Computed values

* HfCo2 (Fd-3m): LDA volume 12.5 Å³ per atom [expt.: volume 13.68 Å³/atom (diffraction)]
* VSSe, sheet: rSCAN (remark: doubtful: it includes the strain energy of another functional's geometry) energy of formation -0.88 eV per atom